First-principles data

1. In2AlGaN3As in Amm2: DFT-r2SCAN density 5.772 g/cm³, mean distance to the nearest neighbour 2.068 Å, lattice constant a 3.580 Å, lattice constant b 6.998 Å, lattice constant c 10.18 Å, mean distance from the N site to its 4 nearest neighbours 2.128 Å
2. TiPt2Al3 in P-3m1: DFT-PBE density 9.101 g/cm³, mean distance to the nearest neighbour 2.683 Å, lattice constant a 2.924 Å, lattice constant c 12.79 Å, mean distance from the Pt site to its 12 nearest neighbours 2.788 Å
3. Ag3Cu3Al2 in Pmm2: DFT (LDA) density 8.571 g/cm³, mean distance to the nearest neighbour 2.608 Å, lattice constant a 4.338 Å, lattice constant b 5.423 Å, lattice constant c 4.679 Å, mean distance from the Al site to its 12 nearest neighbours 2.688 Å
4. Cd2SSe in P3m1: DFT-PBEsol density 5.307 g/cm³, mean distance to the nearest neighbour 2.557 Å, lattice constant a 4.205 Å, lattice constant c 13.72 Å, mean distance from the Cd site to its 4 nearest neighbours 2.576 Å
5. Heusler Ni2MgIn in Fm-3m: DFT-PBE density 7.176 g/cm³, mean distance to the nearest neighbour 2.681 Å, lattice constant a 6.192 Å, mean distance from the Mg site to its 8 nearest neighbours 2.681 Å; vs experiment: a = 6.167 Å (Cu2MnAl type)
6. AgCuO in Cmme: DFT-PBE density 6.549 g/cm³, mean distance to the nearest neighbour 1.939 Å, lattice constant a 6.065 Å, lattice constant b 7.428 Å, lattice constant c 4.219 Å, mean distance from the Ag site to its 2 nearest neighbours 2.146 Å
7. RbLiBi2O4 in C2: DFT-PBE density 5.702 g/cm³, mean distance to the nearest neighbour 2.176 Å, lattice constant a 7.396 Å, lattice constant b 10.04 Å, lattice constant c 5.823 Å, β of the conventional cell 129.3 °
8. CuBiO2 in P4mm: DFT-PBEsol density 9.047 g/cm³, mean distance to the nearest neighbour 2.105 Å, lattice constant a 4.025 Å, lattice constant c 3.451 Å, mean distance from the Cu site to its 4 nearest neighbours 2.036 Å
9. NbMoN2 in Pmm2: DFT-PBEsol density 8.775 g/cm³, mean distance to the nearest neighbour 2.188 Å, lattice constant a 2.837 Å, lattice constant b 2.889 Å, lattice constant c 5.006 Å, mean distance from the Nb site to its 6 nearest neighbours 2.194 Å
10. DyPtBi in F-43m: DFT-PBE (remark: not the ground state) density 12.08 g/cm³, mean distance to the nearest neighbour 2.935 Å, lattice constant a 6.779 Å, mean distance from the Dy site to its 4 nearest neighbours 2.935 Å; vs experiment: a = 6.644 Å (single crystal)
11. MgZn3O4 in P3m1: DFT-PBEsol density 5.004 g/cm³, mean distance to the nearest neighbour 1.969 Å, lattice constant a 3.236 Å, lattice constant c 10.41 Å, mean distance from the O site to its 4 nearest neighbours 1.972 Å
12. Ba2N in R-3m: DFT-PBEsol density 4.751 g/cm³, mean distance to the nearest neighbour 2.720 Å, lattice constant a 3.947 Å, lattice constant c 22.44 Å, mean distance from the Ba site to its 3 nearest neighbours 2.720 Å; vs experiment: a = 4.029, c = 22.425 Å (293 K)